At the rSCAN level, LaYAl<sub>2</sub>O<sub>6</sub> (R32) (remark: doubtful: it includes the strain energy of another functional's geometry) shows a heat of formation of -3.59 eV atom⁻¹.
At the DFT-PBEsol level, β-NiAl shows a heat of formation of -0.69 eV atom⁻¹. Measurements on it find a formation enthalpy of -118 kJ/mol (β′, 298 K).
According to PBE+D3(BJ), In<sub>2</sub>Ga<sub>2</sub>Te<sub>3</sub>S (R3m) has a heat of formation of -0.28 eV atom⁻¹.
At the DFT (LDA) level, HfTaPtSe<sub>6</sub> (Cm) (remark: doubtful: it includes the strain energy of another functional's geometry) shows a heat of formation of -0.76 eV atom⁻¹.
At the DFT-r2SCAN level, In2AlGaSb4 (I-42m) (remark: doubtful: it includes the strain energy of another functional's geometry) shows a heat of formation of -0.24 eV atom⁻¹.
According to rev-vdW-DF2, In2GaB3N6 (P-6) has a heat of formation of -0.32 eV atom⁻¹.
At the MACE-MPA-0+D3(BJ) (machine-learned potential) level, InGaAl2O6 (Cm) shows a heat of formation of -2.53 eV atom⁻¹.
According to DFT-PBEsol, Cu3Si (I4/mmm) has a heat of formation of -0.10 eV atom⁻¹. When Cu3Si (phase not stated) is measured, the formation enthalpy is -13.6 kJ/mol.
According to MACE-MPA-0 (machine-learned potential), Cd2Mg5Hg3S8TeSe (Pm) has a heat of formation of -0.81 eV atom⁻¹.
At the DFT-PBE level, PtCoOSe (R3m) shows a heat of formation of -0.31 eV atom⁻¹.
According to PET-OMat-S (machine-learned potential), MgZn (Amm2) (remark: doubtful: it relaxed to a cell whose proportions differ from the given one's by over 8%) has a heat of formation of -0.05 eV atom⁻¹. In experiments on MgZn (phase not stated), the formation enthalpy is -17.6 kJ/mol.
At the MACE-MPA-0 (machine-learned potential) level, Pt2Pd3 (Immm) shows a heat of formation of -0.03 eV atom⁻¹.
At the DFT-PBE level, a free-standing 2D crystal of HfZrSeS<sub>3</sub> (remark: doubtful: it includes the strain energy of another functional's geometry) shows a heat of formation of -1.50 eV atom⁻¹.
At the DFT-r2SCAN level, SnGeSi<sub>2</sub>O<sub>8</sub> (Imm2) shows a heat of formation of -2.25 eV atom⁻¹.
According to DFT-PBE, TiVGeSi<sub>3</sub> (C2) has a heat of formation of -0.42 eV atom⁻¹.
At the DFT-PBE level, MnIrB4 (Pmm2) shows a heat of formation of -0.26 eV atom⁻¹.
At the DFT (LDA) level, Zn<sub>3</sub>Cd<sub>5</sub>S<sub>4</sub>Se<sub>2</sub>Te<sub>2</sub> (Cm) (remark: doubtful: it includes the strain energy of another functional's geometry) shows a heat of formation of -0.56 eV atom⁻¹.
At the DFT-r2SCAN level, a free-standing 2D crystal of WMoO<sub>6</sub> (Pm) (1 layer) (remark: doubtful: it includes the strain energy of another functional's geometry) shows a heat of formation of -2.13 eV atom⁻¹.
At the MS2 level, LiZnN (F-43m) (remark: doubtful: it includes the strain energy of another functional's geometry) shows a heat of formation of -0.23 eV atom⁻¹. In experiments on it, the formation enthalpy is -137 kJ/mol (powder, high-temperature oxide melt drop solution calorimetry).
At the DFT-r2SCAN level, FeSi-type RuSi (P213) shows a heat of formation of -0.66 eV atom⁻¹. When RuSi (phase not stated) is measured, the formation enthalpy is -15.9 kcal/mol (298 K).
At the DFT (LDA) level, a free-standing 2D crystal of MnTiSe<sub>3</sub> (R3m) (1 layer) (remark: not the ground state; doubtful: it includes the strain energy of another functional's geometry) shows a heat of formation of -0.69 eV atom⁻¹.
According to MACE-MPA-0 (machine-learned potential), MgLa<sub>2</sub>TiO<sub>6</sub> (P2<sub>1</sub>/c) has a heat of formation of -3.43 eV atom⁻¹.
According to DFT-PBE, CdI2-type HfS<sub>2</sub> (remark: doubtful: it includes the strain energy of another functional's geometry) has a heat of formation of -1.64 eV atom⁻¹.
According to PET-MAD-S 1.6 (machine-learned potential), TaV<sub>2</sub>B<sub>6</sub> (R-3m) has a heat of formation of -0.76 eV atom⁻¹.